Compound	Space group	Case	Method	Remark	Result	experiment
Pb1 Te2 Zn1	P-4m2, No. 115	-	PET-MAD-S 1.6+D3(BJ) (machine-learned potential)	doubtful: the cell is unstable against strain in DFT	C11 49.18 GPa; C12 21.71 GPa; C13 33.98 GPa; C33 61.89 GPa; C44 -44.88 GPa	-
S1 Se1 Sr1	Cc, No. 9	-	DFT (LDA)	-	crystallographic density Dx 4.335 g/cm³; avg. NN distance rNN 2.521 Å; length of lattice vector a 9.046 Å; lattice parameter b 4.535 Å; c 8.422 Å; β (conventional cell) 118.2 degrees	-
PtS	P42/mmc	+1.5% biaxial strain in the (001) plane	PET-MAD-S 1.6 (machine-learned potential)	-	total energy per atom referenced to zero strain 3.541 meV/atom; average in-plane stress (tensile positive) 2.032 GPa	-
TaSbO5	I4mm	-	DFT-PBE	doubtful	reciprocal of the direction-averaged inverse hole effective mass 1.497 m_e	-
Cd1 Te2 Zn1	P3m1, No. 156	+1.6% biaxial strain parallel to (0001)	bond-order (force field)	-	V/N 31.3 A^3/atom	-
Ge1 Si9	I-4, No. 82	-	DFT (r2SCAN)	-	minimum optical phonon frequency ω_min at the Γ point (imaginary modes negative) 158.9 1/cm	-
Hf1 O10 Zr4	Immm, No. 71	-	DFT (r2SCAN)	-	longest Zr–X distance (X = first-shell neighbor) 2.205 Å	-
Gd1 Ni5	P6/mmm, No. 191	+1.5% uniaxial strain parallel to [11-20]	MACE-MPA-0 (machine-learned potential)	-	V/N 13.9 A^3/atom	unstrained Gd1 Ni5 (P6/mmm): volume 13.76 Å³/atom (diffraction)
W2O3Se3	Cmm2	on the lattice of W2O3S3	DFT (r2SCAN)	-	D(E) averaged from about 0.2 eV below to about 0.2 eV above EF 0.035 states/eV per atom	-
Mo1 S1 Se1	-	ultrathin sheet	DFT-PBEsol	doubtful	valence band maximum below the vacuum level 5.44 eV	-
SnGe2Si3N8	Pm	+1% uniaxial strain along [001]	DFT-PBE	-	total energy per atom referenced to zero strain 0.838 meV/atom; uniaxial stress (tension positive) 2.235 GPa	-
Nb1 O6 Pb2 Sc1	Pmm2, No. 25	-0.8% uniaxial strain parallel to [010]	DFT-PBEsol	doubtful	reciprocal of the direction-averaged inverse hole effective mass 0.533 m_e	-
TiZrS3Se	P3m1	-	PET-OMAD-S (machine-learned potential)	doubtful: it includes the strain energy of another functional's geometry	E_f -1.40 eV per atom	-
CuPt-ordered Ga2AsSb	R3m	-3% uniaxial strain along [1-100]	LDA+SOC	-	D(E) averaged from about 0.2 eV below to about 0.2 eV above EF 0.043 states/eV per atom	-
Al1 B3 N4	Pmm2, No. 25	P = 4.5 GPa	rev-vdW-DF2	-	V/N 8.8 A^3/atom	-
NaCl-type sodium iodide	-	-	HSE06+D3(BJ)	-	theoretical minimum direct band gap 4.609 eV	band gap 5.9 eV
WMoN2	Pmm2	+4.5% biaxial strain in the (010) plane	DFT (r2SCAN)	-	DOS at EF 0.555 states/eV per atom; avg. Fermi velocity vF 5.042 10⁵ m/s	-
Al2SiO5	Pnnm	-	DFT-PBEsol	-	length of lattice vector a 7.798 Å; lattice parameter b 7.918 Å; c 5.584 Å; crystallographic density Dx 3.122 g/cm³; avg. NN distance rNN 1.709 Å; distance from oxygen to the closest atom in its first coordination shell 1.628 Å	a = 7.793, b = 7.897, c = 5.556 Å (diffraction, on the paper's own axes), density 3.2 g/cm³ (andalusite)
NbN (niobium mononitride)	Fm-3m, No. 225	-	PBE+rVV10L	-	D(E) averaged from about 0.2 eV below to about 0.2 eV above EF 0.494 states/eV per atom	-
4H-silicon carbide	-	+2% biaxial strain parallel to (0001)	GFN1-xTB (tight binding)	-	electron band mass 0.55 m_e	unstrained SiC (4H, P63mc): electron mass 0.4 m_e (per valley with 3 valleys, used for Richardson constant on (0001))
Mn1 Zn1	Pm-3m, No. 221	-	PET-OMat-S (machine-learned potential)	-	polycrystalline shear modulus in the Voigt-Reuss-Hill approximation 30.19 GPa; Young's modulus (Voigt–Reuss–Hill average) 81.05 GPa; C11 86.91 GPa; C12 85.06 GPa; C44 96.22 GPa; polycrystalline Poisson's ratio ν (Hill average) 0.342	-
cristobalite-type BAsO4	I-4	-	PET-OMat-S (machine-learned potential)	-	V/N 12.0 A^3/atom	volume 11.26 Å³/atom (diffraction)
As2 Na2 S6 Sn1	P-3, No. 147	-	HSE06@PBE	-	theoretical electronic band gap 1.66 eV	-
Hf1 O4 Zr1	I-4m2, No. 119	+1.5% biaxial strain parallel to (001)	DFT-PBEsol	-	strain component in the direction normal to (001) -1.843 %	-